SrSmCuS3 (Pnma): theory against experiment

Volume: calculated: r²SCAN 22.55 Å³/atom | experiment: 22.40 Å³/atom (298 K, diffraction)